r²SCAN run on rhombohedral AcKSeTe [R3m], Cl on the Se site, 1 in every 7 substituted finished: a = 4.688 Å, unit-cell edge length c = 23.75 Å, average nearest-neighbor distance at the 6-coordinate dopant site = 3.383 Å, change in cell volume per atom = -1.034 %
r²SCAN run on cubic intermetallic ZrNbMn₂ [Fm3̄m] finished: a = 6.229 Å, ρ = 8.079 g/cm3, average distance from each atom to its closest neighbor = 2.697 Å, minimum atomic pair distance r_min = 2.697 Å
r²SCAN run on Ba3Fe2BiO9 [P-3m1] finished: a = 5.745 Å, unit-cell edge length c = 7.061 Å
r²SCAN run on wolframite indium tantalate [P2/c], H on the O site (next to 1 In and 2 Ta), 12.5% H-doped finished: a = 4.916 Å, unit-cell parameter b = 5.817 Å, unit-cell edge length c = 5.184 Å, average nearest-neighbor distance at the 3-coordinate dopant site = 2.099 Å, change in cell volume per atom = 2.121 %
r²SCAN run on monoclinic O₇Si₂SrV [P2₁/m], In on the vanadium site, 1 in every 4 substituted finished: a = 5.305 Å, unit-cell parameter b = 7.060 Å, unit-cell edge length c = 7.803 Å, mean shortest interatomic distance from the doping site = 1.955 Å, change in cell volume per atom = 0.844 %
GGA-PBEsol run on rock-salt yttrium nitride [Fm3̄m], Ce on the Y site, 1 in every 16 substituted finished: a = 4.862 Å, average nearest-neighbor distance at the 6-coordinate dopant site = 2.411 Å, change in cell volume per atom = 0.349 %
r²SCAN run on orthorhombic barium yttrium silver telluride BaYAgTe₃ [Cmcm], Sb on the Te site (3-fold site), 1 in every 18 substituted finished: a = 4.513 Å, unit-cell parameter b = 15.14 Å, unit-cell edge length c = 11.50 Å, average nearest-neighbor distance at the 3-coordinate dopant site = 2.977 Å, change in cell volume per atom = -0.303 %
HSE run on monoclinic thallium metaphosphate (TlPO₃) [P2₁/c] finished: a = 6.486 Å, unit-cell parameter b = 4.335 Å, unit-cell edge length c = 13.39 Å; vs measured: a = 6.304 Å (single crystal, 296 K, single-crystal X-ray diffraction, on the paper's own axes)
r²SCAN run on Y5Ge3 [P63/mcm], Al substituting for Ge, 1 in 12 finished: a = 8.514 Å, unit-cell edge length c = 6.468 Å, average nearest-neighbor distance at the 11-coordinate dopant site = 3.243 Å, change in cell volume per atom = 0.837 %
r²SCAN run on tetragonal intermetallic Mg₄YAu₅ [P4/mmm] finished: a = 3.332 Å, unit-cell edge length c = 16.74 Å
r²SCAN run on monoclinic calcium antimonide CaSb₃ [C2/m] finished: a = 9.783 Å, unit-cell parameter b = 8.468 Å, unit-cell edge length c = 6.377 Å
r²SCAN run on cubic mercury telluride (HgTe) [F4̄3m], I on the Te site, 6.25% I-doped finished: a = 6.620 Å, average nearest-neighbor distance at the 4-coordinate dopant site = 3.197 Å, change in cell volume per atom = 2.143 %
r²SCAN run on indium gallium selenide In₇GaSe₈, 2D sheet finished: a = 8.005 Å, unit-cell parameter b = 13.86 Å, z_max − z_min of the atomic positions = 5.447 Å
r²SCAN run on cubic BiNSr₃ [Pm3̄m], As on the N site, 1 in every 7 substituted finished: a = 5.310 Å, average nearest-neighbor distance at the 6-coordinate dopant site = 2.880 Å, change in cell volume per atom = 5.065 %
r²SCAN run on monoclinic AsIn₂P [Cm] finished: a = 14.09 Å, unit-cell parameter b = 4.249 Å, unit-cell edge length c = 14.71 Å
r²SCAN run on triclinic intermetallic Ag₅Sn₂ [P1̄], Au on the Ag site (next to 8 Ag and 4 Sn), 1 in every 20 substituted finished: a = 5.203 Å, unit-cell parameter b = 7.254 Å, unit-cell edge length c = 7.702 Å, average nearest-neighbor distance at the 12-coordinate dopant site = 3.006 Å, change in cell volume per atom = 0.011 %
r²SCAN run on tetragonal barium calcium iridium nitride BaCaIr₂N₂ [P4̄m2] finished: a = 3.752 Å, unit-cell edge length c = 7.892 Å
GGA-PBEsol run on monoclinic BrClHTl [Cm] finished: a = 8.672 Å, unit-cell parameter b = 5.014 Å, unit-cell edge length c = 6.996 Å, ρ = 3.849 g/cm3, average distance from each atom to its closest neighbor = 1.987 Å, β angle of the conventional unit cell = 114.5 deg
r²SCAN run on CsScS2 [R-3m], Pb substituting for Sc, 1 in 7 finished: a = 3.927 Å, unit-cell edge length c = 23.90 Å, average nearest-neighbor distance at the 6-coordinate dopant site = 2.816 Å, change in cell volume per atom = 2.587 %
HSE run on triclinic AlPS₃Se [P1], Cl on the S site (site 2 of 3), 1 in every 18 substituted finished: a = 5.647 Å, unit-cell parameter b = 5.899 Å, unit-cell edge length c = 6.065 Å, average nearest-neighbor distance at the 2-coordinate dopant site = 2.539 Å, change in cell volume per atom = 2.402 %
r²SCAN run on tetragonal intermetallic Ba₄ZnIn₂ [I4/mmm], Al on the In site, 1 in every 8 substituted finished: a = 8.468 Å, unit-cell edge length c = 8.224 Å, average nearest-neighbor distance at the 8-coordinate dopant site = 3.602 Å, change in cell volume per atom = -0.561 %
r²SCAN run on monoclinic titanium rhodium silicide Ti₂RhSi₂ [C2/m] finished: a = 9.739 Å, unit-cell parameter b = 3.824 Å, unit-cell edge length c = 9.006 Å, ρ = 5.712 g/cm3, average distance from each atom to its closest neighbor = 2.441 Å, β angle of the conventional unit cell = 117.9 deg
r²SCAN run on orthorhombic calcium silicon nitride (CaSiN₂) [Pna2₁], C on the N site (site 1 of 2), 1 in every 16 substituted finished: a = 5.300 Å, unit-cell parameter b = 7.256 Å, unit-cell edge length c = 5.229 Å, average nearest-neighbor distance at the 2-coordinate dopant site = 1.840 Å, change in cell volume per atom = 1.454 %
r²SCAN run on IrPt2Al3 [Fmmm] finished: a = 5.689 Å, unit-cell parameter b = 5.693 Å, unit-cell edge length c = 21.00 Å
r²SCAN run on orthorhombic intermetallic Ta₇Mo [Pmmm] finished: a = 3.278 Å, unit-cell parameter b = 4.658 Å, unit-cell edge length c = 9.275 Å
r²SCAN run on tetragonal intermetallic Mg₃La₄Ag [P4/mmm], Hg on the Ag site, 1 in every 4 substituted finished: a = 3.960 Å, unit-cell edge length c = 15.61 Å, average nearest-neighbor distance at the 8-coordinate dopant site = 3.363 Å, change in cell volume per atom = 0.426 %
r²SCAN run on Cu2Cr3TaS8 [P2/m], Co substituting for Cu, 1 in 4 (remark: not the ground state) finished: a = 5.751 Å, unit-cell parameter b = 6.919 Å, unit-cell edge length c = 5.968 Å, average nearest-neighbor distance at the 6-coordinate dopant site = 2.462 Å, change in cell volume per atom = -0.610 %
r²SCAN run on SnBi2Sb [C2/m] finished: a = 7.858 Å, unit-cell parameter b = 4.459 Å, unit-cell edge length c = 7.665 Å, ρ = 8.616 g/cm3, average distance from each atom to its closest neighbor = 3.157 Å, mean Sb–neighbor distance (6 nearest neighbors) = 3.177 Å
GGA-PBEsol run on CoNiCu [P4mm] finished: a = 2.448 Å, unit-cell edge length c = 10.72 Å, ρ = 9.362 g/cm3, average distance from each atom to its closest neighbor = 2.441 Å, minimum atomic pair distance r_min = 2.428 Å
r²SCAN run on monoclinic CMgSbSc₂ [P2/m], Cl on the C site, 1 in every 6 substituted finished: a = 4.388 Å, unit-cell parameter b = 4.626 Å, unit-cell edge length c = 4.624 Å, average nearest-neighbor distance at the 6-coordinate dopant site = 2.469 Å, change in cell volume per atom = 3.781 %
r²SCAN run on tetragonal scandium gallium aluminum nitride Sc₂GaAl₃N₆ [P4mm], In on the Al site (site 3 of 3), 1 in every 12 substituted finished: a = 3.038 Å, unit-cell edge length c = 12.74 Å, average nearest-neighbor distance at the 6-coordinate dopant site = 2.245 Å, change in cell volume per atom = 1.824 %
r²SCAN run on tetragonal intermetallic ScRuGa₅ [P4/mmm] finished: a = 4.206 Å, unit-cell edge length c = 6.668 Å